Calculated properties

Formula	Symmetry	System	Theory	Remark	Calculated VBM–CBM gap [eV]	experimental value
BN	F-43m	(110) surface, 10.3 Å film	HSE06@PBE	-	4.0	bulk BN (cubic, F-43m): band gap 6.4 eV
ordered Ga0.2Al0.8As(100) surface	I-4	18.0 Å thick	DFT-HSE06	-	1.2	-
LuVS4	I4_1/amd	-	HSEsol	-	1.3	-
Si2CN4	Aea2	-	HSE06@PBE	-	5.7	-
Cs2PtC2(11-20) surface	P-3m1	5.8 Å thick	DFT-PBE	-	0.5	-
rutile TiO2	P42/mnm	(110) surface, 6.6 Å film	DFT-PBE	-	2.4	bulk TiO2 (rutile, P42/mnm): band gap 3.0 eV (bulk)
Sc4O3S3	R32	-	DFT-HSE06	-	2.5	-
rock-salt LiH	-	-	DFT-PBEsol	-	2.7	-
ordered Cd0.5Zn0.5Cl2	C2/m	two-dimensional crystal, 2-layer	PBEsol+D3(BJ)	-	4.2	-
Ta2W2Mo(010) surface	Cm	6.7 Å thick	r2SCAN+rVV10	-	0.0	-
ilmenite-type LiNbO3	R-3	-	optB88-vdW	-	3.8	LiNbO3 (R3c): band gap 4.0 eV (approximate value)
AuCuIn2O4	C2/m	(010) surface, 5.0 Å film	DFT-PBEsol	-	0.2	-
CuAuSn	-	thin (001)-oriented layer, about 13 Å thick, with indium in place of the outermost tin	PW91	-	0.0	-
MnZnS2	-	thin (110)-oriented layer, slab thickness ca. 7 Å, Miller indices {100} in the underlying cubic lattice, Mg substitution at the outermost Mn positions	DFT-PBE	-	0.0	-
Ta4NbC5	-	(100) film, about 9 Å thick ({211} on the underlying cubic axes)	optB86b-vdW	-	0.0	-
RhTe2	Pnnm	-	AM05	-	0.0	RhTe2 (phase not stated): band gap 0 eV (a metal, no gap)
InAl3As2P2	C2	-	HSE06@PBE	-	2.2	-
In2GaAs3	-	thin (11-20)-oriented layer, roughly 11 Å in thickness, corresponding to a {110} face of the cubic parent	HSE06@PBE	-	1.2	-
TiCoNi2Al2	Amm2	-	DFT (LDA)	-	0.0	-
ordered W0.5Mo0.5S2	Cm	two-dimensional crystal, layer count 1	DFT-HSE06	-	2.4	W0.5Mo0.5S2 (alloy, P63/mmc): optical gap 1.87 eV (1 layer, reflectance contrast at room temperature)
GaAlS3(010) surface	C2/m	5.4 Å thick	HSE06@PBE	doubtful: the cells may differ in a second way, such as a distortion that only some of them made, so their differences needn't come from the stated change	3.0	-
Ag2In(11-20) surface	R-3m	7.8 Å thick	DFT-r2SCAN	-	0.0	-
ordered Sc0.5Al0.5N(110) surface	P4/mmm	6.5 Å thick	DFT-HSE06	-	2.2	-
TiGeO4	Cmmm	-	DFT-PBE	-	1.3	-
Re2WO9	P-3m1	-	DFT-r2SCAN	-	0.0	-
Al3SbAs2	Cm	-	HSE03	-	1.7	-
tolbachite (CuCl2)	-	two-dimensional crystal, 3-layer	PBE0	-	3.2	-
Al2SbAs	P-4m2	-	PBE+D3(BJ)	-	0.8	-
GaAl2AsSb2	Imm2	-	PBE0@PBE	-	1.8	-
TiPS3	R-3	two-dimensional crystal, 3-layer	PBE+D3(BJ)	-	0.0	-
SnGeCr2Te6	-	two-dimensional crystal	PBE+U	-	0.3	-
TaNbN2	Imm2	(100) surface, 4.3 Å film	DFT-PBEsol	-	0.0	-